formula, space group, case, theory, remark, result, expt.
orthorhombic Fe7Gd2P4, Pmn21, -, PBE+U, -, volume 14 Å³/atom, -
monoclinic KO3Cl, -, -, PBEsol+D3, -, formation energy -1.0 eV/atom, "formation enthalpy -397.7 kJ/mol (298.15 K, National Bureau of Standards evaluation of thermochemical measurements)"
cubic Ba3GeS4, Pm-3m, -, RPBE, -, lowest optical phonon at the zone centre (negative if imaginary) -211.4 cm⁻¹, -
monoclinic ordered Ga0.75Al0.25P, Cm, "biaxial ε∥ = -1.5%, (001) plane", GFN1-xTB (tight binding), -, volume 22 Å³/atom, -
trigonal ordered Ge0.25Si0.75C, P3m1, under uniaxial strain of +0.75% in the [0001] direction, PET-OMat-S+D3(BJ) (machine-learned potential), -, volume 11 Å³/atom, -
GeSiO4, C2/m, -, HSE06@PBE, -, calculated band gap 5.0 eV, -
rhombohedral GaBAsSb, R3m, -, LDA, -, volume 19 Å³/atom, -
elemental silver, -, -, r²SCAN, -, bulk modulus 105 GPa, "bulk modulus 103.6 GPa (single crystal, from (C11+2C12)/3, ultrasonic)"
TlPbI3, Pm-3m, -, GGA-PBE, -, Poisson's ratio (Hill average) 0.337, -
hexagonal VWS4, P-6m2, "biaxial ε∥ = +3%, (10-10) plane", r²SCAN+rVV10, -, density of states within about 0.2 eV of the Fermi level 0.123 states/eV per atom; spin polarisation near the Fermi level -54.77 %; largest spin moment on one atom 0.877 μB, -
rhombohedral MnCdSe2, R-3m, under uniaxial strain of -0.75% in the [0001] direction, GGA-PBE, -, calculated band gap 0.0 eV, -
Al2NP, P3m1, -2% biaxial strain in the (0001) plane, PET-OMat-S (machine-learned potential), without LO-TO splitting, highest zone-center phonon 639 cm-1, -